{"compound": "Ba5V2Cr3O14", "space_group": "P3m1", "method": "r²SCAN", "highest spin magnetic moment among all atomic sites [μ_B]": 2.710}
{"compound": "orthorhombic Al4FeO7", "space_group": "Cmcm", "method": "r²SCAN", "highest spin magnetic moment among all atomic sites [μ_B]": 3.660}
{"compound": "hexagonal F9Fe2Rb3", "space_group": "P6_3/mmc", "method": "r²SCAN", "highest spin magnetic moment among all atomic sites [μ_B]": 4.240}
{"compound": "trigonal Fe2O8Si2Sr", "space_group": "P-3", "method": "PBE+U", "highest spin magnetic moment among all atomic sites [μ_B]": 4.270}
{"compound": "CrCl3 (chromium trichloride)", "system": "free-standing 2D crystal", "method": "SCAN", "highest spin magnetic moment among all atomic sites [μ_B]": 2.890}
{"compound": "orthorhombic F2GeNi2O4", "space_group": "Pnma", "method": "r²SCAN", "highest spin magnetic moment among all atomic sites [μ_B]": 0.891}
{"compound": "triclinic BiO6VZn2", "space_group": "P-1", "method": "PBE+U", "highest spin magnetic moment among all atomic sites [μ_B]": 0.000}
{"compound": "WV2MoO10", "system": "sheet, +1% biaxial strain in its plane", "method": "HSEsol", "highest spin magnetic moment among all atomic sites [μ_B]": 1.029}
{"compound": "thortveitite-type Mn2P2O7", "space_group": "C2/m", "system": "-1% biaxial strain in the (100) plane", "method": "HSE06", "highest spin magnetic moment among all atomic sites [μ_B]": 4.594}
{"compound": "O3-potassium chromium disulfide", "method": "AM05", "highest spin magnetic moment among all atomic sites [μ_B]": 2.797, "experiment": "ordered moment = 3.04 μB (for Cr, by neutron scattering)"}
{"compound": "hexagonal F9FeNaZn3", "space_group": "P-6c2", "method": "r²SCAN", "highest spin magnetic moment among all atomic sites [μ_B]": 3.740}
{"compound": "rhombohedral LiMn5O8", "space_group": "R3m", "method": "r²SCAN", "highest spin magnetic moment among all atomic sites [μ_B]": 4.420}